Simulation summary

r²SCAN run on SnGe [F-43m] (remark: without LO-TO splitting) finished: highest-frequency Γ mode without LO–TO splitting = 236 cm⁻¹
Stillinger-Weber (force field) run on ordered ZnS0.6Te0.4 [R3m] (remark: without LO-TO splitting) finished: highest-frequency Γ mode without LO–TO splitting = 442 cm⁻¹
MACE-MPA-0 (machine-learned potential) run on Co3PtSi4 [R3] (remark: without LO-TO splitting) finished: highest-frequency Γ mode without LO–TO splitting = 377 cm⁻¹
PET-MAD-S 1.6 (machine-learned potential) run on HgAl3 [P-6m2] (remark: without LO-TO splitting) finished: highest-frequency Γ mode without LO–TO splitting = 312 cm⁻¹
PBEsol run on MgCdZnS3 [P3m1] (remark: without LO-TO splitting) finished: highest-frequency Γ mode without LO–TO splitting = 366 cm⁻¹
LDA run on PbZnSSe [P3m1], +3% uniaxial strain along [0001] (remark: without LO-TO splitting) finished: highest-frequency Γ mode without LO–TO splitting = 307 cm⁻¹
PBE run on SrPbZrSnO6 [I-4] (remark: without LO-TO splitting) finished: highest-frequency Γ mode without LO–TO splitting = 742 cm⁻¹
PBE run on GeSe, two-dimensional crystal, biaxial in-plane strain ε = -1% (remark: without LO-TO splitting) finished: highest-frequency Γ mode without LO–TO splitting = 228 cm⁻¹
PET-OMAD-S (machine-learned potential) run on ordered Hf0.5Zr0.5N [P-6m2] (remark: without LO-TO splitting) finished: highest-frequency Γ mode without LO–TO splitting = 636 cm⁻¹
PBE run on MgZnSSe [P3m1] (remark: without LO-TO splitting) finished: highest-frequency Γ mode without LO–TO splitting = 334 cm⁻¹
PET-OMat-S (machine-learned potential) run on VTaO4 [Cmc2_1] (remark: without LO-TO splitting) finished: highest-frequency Γ mode without LO–TO splitting = 959 cm⁻¹
MACE-MPA-0 (machine-learned potential) run on ScS [Fm-3m], fixed SmS cell (remark: without LO-TO splitting) finished: highest-frequency Γ mode without LO–TO splitting = 125 cm⁻¹
PBE+D3(BJ) run on ordered W0.5Mo0.5Se2 [Pmmn], under uniaxial strain of -3% in the [001] direction (remark: without LO-TO splitting) finished: highest-frequency Γ mode without LO–TO splitting = 342 cm⁻¹
Stillinger-Weber (force field) run on HgTe [F-43m], +2.4% uniaxial strain along [001] (remark: without LO-TO splitting) finished: highest-frequency Γ mode without LO–TO splitting = 170 cm⁻¹; vs measured: HgTe (zinc blende, F-43m): highest zone-centre phonon 116 cm⁻¹ (film, 1.5 K, resonant Raman scattering)
MACE-MPA-0 (machine-learned potential) run on SrMgCuAs2 [P3m1] (remark: without LO-TO splitting) finished: highest-frequency Γ mode without LO–TO splitting = 268 cm⁻¹
r²SCAN run on NiAs-type ZrTe (remark: without LO-TO splitting) finished: highest-frequency Γ mode without LO–TO splitting = 190 cm⁻¹
SevenNet-l3i5 (machine-learned potential) run on HfSn2GeO8 [Pm] (remark: without LO-TO splitting) finished: highest-frequency Γ mode without LO–TO splitting = 754 cm⁻¹
LDA run on 2H delafossite CuGaO2 (remark: without LO-TO splitting) finished: highest-frequency Γ mode without LO–TO splitting = 790 cm⁻¹; vs measured: CuGaO2 (rhombohedral delafossite, R-3m): highest zone-centre phonon 729 cm⁻¹ (Raman spectroscopy)
PET-MAD-S 1.6 (machine-learned potential) run on InBNSb [Cm] (remark: without LO-TO splitting) finished: highest-frequency Γ mode without LO–TO splitting = 1476 cm⁻¹
MACE-MPA-0 (machine-learned potential) run on Mg3CdHg4O8 [Pm] (remark: without LO-TO splitting) finished: highest-frequency Γ mode without LO–TO splitting = 565 cm⁻¹
PET-OMat-S (machine-learned potential) run on Al7N2P3As2 [Imm2] (remark: without LO-TO splitting) finished: highest-frequency Γ mode without LO–TO splitting = 530 cm⁻¹
PBE run on In4GaAs2Bi3 [I-4m2], fixed In4GaAs2Sb3 cell (remark: doubtful: differences from other cells or methods may come from unequal k-meshes, smearings or other settings; without LO-TO splitting) finished: highest-frequency Γ mode without LO–TO splitting = 206 cm⁻¹
PET-MAD-S 1.6 (machine-learned potential) run on AlBN2 [P3m1], under +2.25% shear between [1-100] and [11-20] (remark: without LO-TO splitting) finished: highest-frequency Γ mode without LO–TO splitting = 1047 cm⁻¹
PBE run on rocksalt ScN [Fm-3m], (001)-plane biaxial strain: -2% (remark: without LO-TO splitting) finished: highest-frequency Γ mode without LO–TO splitting = 342 cm⁻¹; vs measured: ScN (Fm-3m): highest zone-centre phonon 340.7 cm⁻¹ (film, spectroscopic ellipsometry)